formula	space group	system	theory	remark	result	experiment
Al₃AsSb₂	P3m1, trigonal	Se atom occupying a Sb lattice site (Se_Sb) (site 3 of 4), 1 out of 12	PET-OMat-S+D3(BJ) (machine-learned potential)	-	substitution energy -0.75 eV	-
Bi₅SbSeTe₈	-	neutral Bi-on-Te antisite defect (Bi_Te) (site 2 of 8) in a sheet, calculated in a cell of 30 atoms	PBEsol	-	height between the outermost atoms 7.531 Å; mean outward shift of the defect site's first shell of neighbours -0.100 Å; largest shift of a host atom 0.115 Å	-
Ca₃GeS	Pm3̄m, cubic	-	SevenNet-0 (machine-learned potential)	-	longitudinal speed of sound in a polycrystal 5.742 km/s; transverse speed of sound in a polycrystal 3.090 km/s; elastic Debye temperature 333.7 K	-
ordered Ge₀.₃₇₅Sn₀.₃₇₅Si₀.₂₅	Cm, monoclinic	-	PBEsol	doubtful: it includes the strain energy of another functional's geometry	energy of formation 0.17 eV/atom	-
rock-salt nickel hydride	-	(110) surface plane, film thickness 11.7 Å	PET-OMat-S (machine-learned potential)	-	surface energy 1.50 J/m2	-
nickel phosphorus trisulfide (NiPS₃)	-	2D slab	PBE	not the ground state	lattice constant a 5.839 Å; mean distance to the nearest neighbour 2.139 Å; height between the outermost atoms 3.054 Å; mean distance from S to its nearest neighbour 2.062 Å	-
ordered GaTe₀.₂₅Se₀.₇₅	P3m1, trigonal	neutral Ga-on-Te antisite defect (Ga_Te), calculated in a cell of 32 atoms	HSE03	doubtful	calculated widest gap near the Fermi level 0.435 eV; net spin moment of the cell 0.000 μB; largest spin moment on one atom 0.000 μB	-
MgCdZn₂O₄	P3m1, trigonal	-	PBE	-	energy of formation -1.60 eV/atom	-
ZrTa₅C₆	P3̄m1, trigonal	S atom occupying a C lattice site (S_C) (site 1 of 3), 1 out of 24	PBEsol	-	density of states within about 0.4 eV of the Fermi level 0.290 states/eV per atom	-
NiCu	Pm3̄m, cubic	(110) surface plane, film thickness 7.9 Å	PBEsol	-	surface energy 2.03 J/m2	-
BaScGa8	C2/m	(010) surface, 4.6 Å film	PBEsol	-	surface energy 0.72 J/m2	-
GeSi3O8	C2	neutral Si vacancy (site 2 of 2), 24-atom cell	PBEsol	-	net spin moment of the cell 4 μB; largest spin moment on one atom 0.562 μB	-
ordered Mg₀.₅Zn₀.₅O	P3m1, trigonal	Y atom occupying a Mg lattice site (Y_Mg), -1.5% biaxial strain in the (0001) plane, 1/9 doping	PBEsol	-	calculated widest gap near the Fermi level 1.563 eV; calculated gap between filled and empty levels 0.000 eV	Mg0.5Zn0.5O (alloy): band gap 4.5 eV (film)
Cd₃S₂Se	P31m, trigonal	neutral Se-site vacancy (V_Se), 36-site supercell, all Δμ = 0 relative to the elemental phases	LAK	doubtful: it includes the strain energy of another functional's geometry	defect formation energy 2.23 eV	-
InGa₂ScN₄	P3m1, trigonal	(112̄0) surface plane, film thickness 6.7 Å	LDA	-	calculated smallest direct gap 1.605 eV	-
Hf₂TiS₆	C2/m, monoclinic	-	r2SCAN+D3(BJ)	-	lattice constant a 13.14 Å; lattice constant b 3.557 Å; lattice constant c 8.450 Å	-
BaSrZn₂O₂S₂	Amm2, orthorhombic	-	LDA	-	volume 17.6 Å³/atom	-
BaZrO3	P4/mmm	neutral O vacancy (site 2 of 2), under +1.5% of biaxial strain in the (001) plane, 30-atom cell	HSE06	-	calculated widest gap near the Fermi level 3.415 eV; calculated gap between filled and empty levels 0.891 eV	undoped BaZrO3 (cubic perovskite, Pm-3m): band gap 4.74 eV (UV-visible transmittance)
YRu₂Si₂	I4/mmm, tetragonal	(100) surface plane, film thickness 8.3 Å	PBEsol	-	work function 4.50 eV	-
Bi₆Te₆Se₂S	-	2D slab	HSE06	-	calculated band gap 1.46 eV	-
Ba₃ZrHf₂O₉	P4/mmm, tetragonal	neutral Hf-site vacancy (V_Hf), calculated in a cell of 30 atoms	PBEsol	-	mean outward shift of the defect site's first shell of neighbours 0.078 Å; largest shift of a host atom 0.151 Å	-
La₂Y₂N₃F₃	Pm, monoclinic	-	LDA	doubtful: it includes the strain energy of another functional's geometry	energy of formation -2.79 eV/atom	-
alpha-titanium monoxide	C2/m, monoclinic	(100) surface plane, film thickness 16.7 Å	PBEsol	-	work function 3.27 eV	TiO (phase not stated): work function 4.7 eV (photoemission spectroscopy)
TiNbRu₂	Fm3̄m, cubic	(110) surface plane, film thickness 8.7 Å	PBEsol	doubtful	density of states within about 0.2 eV of the Fermi level 0.669 states/eV per atom	-